Calculated properties

According to r²SCAN0, antifluorite Li2S in Fm-3m has a volume per atom of 15.2 Å³/atom. Measurements on it find a volume of 15.62 Å³/atom (diffraction).
According to PBEsol, at 300 K with vibrations, on the crystal relaxed again in that, hcp Gd in P63/mmc has a volume per atom of 31.6 Å³/atom. In experiments on it, the volume is 33.10 Å³/atom (diffraction).
According to vdW-DF3-opt2, rhombohedral cesium germanium chloride has a volume per atom of 30.5 Å³/atom.
At the vdW-DF3-opt2 level, rhenium tetraboride in P63/mmc, No. 194 shows a volume per atom of 8.0 Å³/atom.
At the r²SCANh level, zinc phosphorus trisulfide in C2/m, No. 12 shows a volume per atom of 20.8 Å³/atom.
According to B3LYP, SrLiBO3 in P21/c, No. 14 has a volume per atom of 12.1 Å³/atom. Measurements on it find a volume of 11.64 Å³/atom (diffraction).
At the B3LYP level, Co3LuB2 in P6/mmm, No. 191 shows a volume per atom of 10.8 Å³/atom. As measured, it has a volume of 10.77 Å³/atom (diffraction).
At the LAK level, alpha-gadolinium dicarbide shows a volume per atom of 14.9 Å³/atom.
At the MS2 level, Cd4As2Br3 in Pa-3, No. 205 shows a volume per atom of 28.4 Å³/atom. Measurements on it find a volume of 27.95 Å³/atom (150 K, diffraction).
At the SCAN level, Pd3P2S8 in P-3m1 shows a volume per atom of 23.9 Å³/atom. When Pd3P2S8 (P-3m1) is measured, the volume is 22.54 Å³/atom (diffraction).
At the r²SCAN+D4 level, yellow-phase cesium tin iodide in Pnma, No. 62 shows a volume per atom of 44.5 Å³/atom. When it is measured, the volume is 43.59 Å³/atom (300 K, diffraction).
According to DFT (LDA), chalcopyrite silver indium selenide in I-42d, No. 122 has a volume per atom of 26.4 Å³/atom. In experiments on it, the volume is 27.27 Å³/atom (diffraction).
According to r²SCAN+D4, Zn2CaP2 in P-3m1, No. 164 has a volume per atom of 18.8 Å³/atom. When Zn2CaP2 (P-3m1) is measured, the volume is 19.31 Å³/atom (diffraction).
At the DFT-PBE level, beryllium sulfate in I-4, No. 82 shows a volume per atom of 12.3 Å³/atom. In experiments on it, the volume is 11.59 Å³/atom (diffraction).
According to HSE06+D3, YbCl2 in Pbca has a volume per atom of 24.6 Å³/atom. In experiments on it, the volume is 25.61 Å³/atom (diffraction).
At the BEEF-vdW level, Ni3TeO6 in R3 shows a volume per atom of 10.9 Å³/atom. Experimentally, it has a volume of 10.37 Å³/atom (292 K, diffraction).
According to PBE0, gray As in R-3m (remark: it relaxed far from the starting structure) has a volume per atom of 30.8 Å³/atom. Experiment gives it a volume of 21.33 Å³/atom (78 K, diffraction).
According to AM05, CdI2-type tin diselenide (remark: it relaxed far from the starting structure) has a volume per atom of 48.0 Å³/atom. Experiment gives it a volume of 25.74 Å³/atom (diffraction).
According to rev-vdW-DF2, defect chalcopyrite mercury thiogallate has a volume per atom of 22.7 Å³/atom. In the lab, it shows a volume of 22.21 Å³/atom (diffraction).
At the r²SCANh level, perovskite cesium calcium chloride shows a volume per atom of 31.6 Å³/atom.
At the vdW-DF3-opt2 level, B2 RuTi shows a volume per atom of 14.3 Å³/atom. Experimentally, it has a volume of 14.47 Å³/atom (diffraction).
At the DFT-HSE06 level, wulfenite (lead molybdate) in I41/a, No. 88 shows a volume per atom of 15.2 Å³/atom. In experiments on PbMoO4 (I41/a), the volume is 14.88 Å³/atom (diffraction).
At the optB88-vdW level, NaSb in P21/c shows a volume per atom of 29.8 Å³/atom. Experiment gives NaSb (P21/c) a volume of 29.80 Å³/atom (diffraction).
According to r²SCAN+D3, Fe4O5 in Cmcm has a volume per atom of 9.7 Å³/atom. Experimentally, it has a volume of 9.94 Å³/atom (diffraction).